crystal & symmetry & theory & mean atomic volume [Å³ per atom] & observed \\
\hline
Sc10CoNi & P-1 & r2SCAN & 21.7 & - \\
Sr$_{2}$SbNO$_{3}$ & Cmcm, #63 & MACE-MPA-0 (machine-learned potential) & 15.3 & - \\
Al2Ga3P4As & Cm & MACE-MPA-0 (machine-learned potential) & 21.3 & - \\
MnCo$_{2}$Ga$_{8}$ & Cmmm, #65 & PET-OMat-S (machine-learned potential) & 16.4 & - \\
hexagonal La2O3 & P-3m1 & r2SCAN & 16.4 & La2O3 (Ia-3): volume 18.62 Å³/atom (diffraction) \\
Hf$_{2}$TaAu & P4/mmm, #123 & r2SCAN & 19.7 & - \\
PtAu$_{3}$ & P$\bar{6}$m2, #187 & r2SCAN & 16.9 & - \\
AsNbO4 & P-1 & rVV10 & 13.7 & - \\